Task: estimate the GGA-PBEsol result for wurtzite AlSb.
Answer: B0 54 GPa
In the lab, AlSb (F-43m) shows a bulk modulus of 58.2 GPa.

Q: What does GGA-PBEsol give for InCu2 (space group #164)?
A: The DOS within ~0.2 eV of EF is 0.306 states/eV per atom.

Task: estimate the GGA-PBE result for GeSi2O6 (space group #21) (at 8 GPa) (remark: doubtful).
Answer: minimum distance from Ge to its nearest neighbors 1.724 angstrom and longest Ge–X distance (X = first-shell neighbor) 1.724 angstrom

Task: estimate the MS2 result for LaYH6O6 (space group P-6) (-1.2% biaxial strain in the (0001) plane).
Answer: volume per atom 9.1 Å3/atom

Task: estimate the GGA-PBE result for SrAl2HfO6 (space group #44).
Answer: volume per atom 10.7 Å3/atom

Task: estimate the GLLB-SC result for Ga2AlAs3 (space group #44).
Answer: conduction-band effective mass 0.07 m₀

Q: What does MACE-MPA-0 (machine-learned potential) give for Mn2ZrTiO6 (space group R3) (+1.2% biaxial strain in the (0001) plane) (remark: not the ground state)?
A: The volume per atom is 12.4 Å3/atom.

Q: What does PET-OMAD-S (machine-learned potential) give for ordered Ge0.75Si0.25 (space group #160) (-3% biaxial strain in the (10-10) plane) (remark: without LO-TO splitting)?
A: The maximum zone-center phonon frequency (no LO-TO splitting) is 407 1/cm.

Q: What does PET-OMAD-S (machine-learned potential) give for Ba3HfZr2O9 (space group Cmmm) (+1% biaxial strain in the (001) plane)?
A: The energy relative to the unstrained structure is 3.055 meV atom⁻¹ and the avg. in-plane stress (+ = tension) is 3.306 GPa.

Task: estimate the SCAN result for a freestanding sheet of SnCdSSe (-1.6% biaxial strain in its plane) (remark: doubtful).
Answer: ionization potential (IP) 3.92 eV

Q: What does WC give for a freestanding sheet of BiSbSeTe2 (+1% biaxial strain in its plane)?
A: The calculated smallest direct gap is 0.989 eV.

Q: What does MACE-MPA-0 (machine-learned potential) give for GeSiO4 (space group P21)?
A: The formation energy from the elements is -2.38 eV atom⁻¹.

Q: What does r2SCAN meta-GGA give for AlPb2TaO6 (space group #25) (on the lattice of ScPb2TaO6) (remark: doubtful)?
A: The hole effective mass (harmonic mean over directions) is 0.728 m₀.

Q: What does PW91 give for CdFe4P4S (space group I4/mmm)?
A: The DOS within ~0.2 eV of EF is 0.727 states/eV per atom, the spin polarization ratio near the Fermi energy is -14.37 % and the maximum site-projected spin moment is 1.075 Bohr magnetons.

Q: What does PET-OMat-S (machine-learned potential) give for AgAlCl4 (space group #112)?
A: The volume per atom is 32.0 Å3/atom.

Q: What does DFT-LDA give for RuMnGa2 (space group #123) (at 6 GPa)?
A: The DOS within ~0.2 eV of EF is 0.748 states/eV per atom, the Fermi-surface average of vF is 3.647 10⁵ m/s and the spin polarization ratio near the Fermi energy is -51.20 %.

Q: What does r2SCAN meta-GGA give for Sm (space group #194)?
A: The lowest optical phonon frequency at Γ (imaginary shown as negative) is 56.23 1/cm.

Q: What does rVV10 give for ReNa2Cl6 (space group #148) (on the lattice of ReAg2Cl6)?
A: The maximum site-projected spin moment is 1.776 Bohr magnetons.

Task: estimate the PBE0@PBE result for Y4AsO4Cl (space group #10) (-0.5% uniaxial strain along [010]).
Answer: calculated VBM–CBM gap 2.47 eV

Task: estimate the GGA-PBEsol result for ordered Ge0.25Si0.75O2 (space group #143).
Answer: calculated VBM–CBM gap 4.70 eV

Q: What does RPBE give for zinc-blende GaAs (space group F-43m)?
A: The volume per atom is 24.5 Å3/atom.
Experimentally, GaAs (F-43m) has a volume of 22.59 Å³/atom (diffraction).

Q: What does DFT-LDA give for ordered InP0.5Sb0.5 (space group #156) (+0.5% uniaxial strain along [0001]) (remark: without LO-TO splitting)?
A: The maximum zone-center phonon frequency (no LO-TO splitting) is 300 1/cm.

Q: What does GGA-PBE give for Cd2MgSe3 (space group P3m1) (+3% uniaxial strain along [1-100])?
A: The volume per atom is 28.8 Å3/atom.

Q: What does PET-MAD-S 1.6 (machine-learned potential) give for Ga3AsSb2 (space group Cm) (Cm order)?
A: The volume per atom is 26.7 Å3/atom.

Task: estimate the GGA-PBE result for ordered Cd0.5Zn0.5O (space group #156) (remark: doubtful: so small a gap may close between the k-points).
Answer: calculated VBM–CBM gap 0.06 eV

Q: What does GGA-PBE give for GaCu2Zn (space group P4/mmm) (on the lattice of NiCu2Zn)?
A: The DOS within ~0.2 eV of EF is 0.247 states/eV per atom and the Fermi-surface average of vF is 11.39 10⁵ m/s.

Q: What does Stillinger-Weber (force field) give for Cd2HgS3 (space group I-4m2) (-2% biaxial strain in the (001) plane)?
A: The energy relative to the unstrained structure is 6.895 meV atom⁻¹ and the avg. in-plane stress (+ = tension) is -2.263 GPa.

Task: estimate the GGA-PBE result for MgZnSSe (space group P3m1) (+1% biaxial strain in the (0001) plane).
Answer: hole effective mass (harmonic mean over directions) 0.461 m₀, energy relative to the unstrained structure 1.363 meV atom⁻¹ and avg. in-plane stress (+ = tension) 1.013 GPa

Q: What does GGA-PBEsol give for TiW2NbCo8 (space group P3m1) (remark: doubtful)?
A: The magnetic moment is 0.03 Bohr magnetons per atom.

Q: What does GGA-PBEsol give for Cd2Hg5Te7 (space group #160)?
A: The lattice parameter a is 4.609 angstrom, the unit cell dimension c is 78.78 angstrom, the density ρ is 7.290 g cm⁻³ and the avg. NN distance rNN is 2.818 angstrom.

Q: What does PBE0 give for InAl2Sb3 (space group #156) (+1.5% uniaxial strain along [1-100], other dimensions held)?
A: The calculated VBM–CBM gap is 1.61 eV.

Q: What does MACE-MPA-0 (machine-learned potential) give for Pt8In2Te (space group #123) (-3% biaxial strain in the (001) plane)?
A: The energy relative to the unstrained structure is 16.87 meV atom⁻¹ and the avg. in-plane stress (+ = tension) is -5.597 GPa.